In experiments on NbCd3 (Pm-3m), the volume is 18.72 Å³/atom (diffraction).
Q: What does WC give for NbCd3 (space group Pm-3m, #221)?
A: The volume is 19 Å³ per atom.

Q: What does GFN1-xTB (tight binding) give for B3P2As (space group Pmm2, #25) (4 GPa)?
A: The volume is 12 Å³ per atom.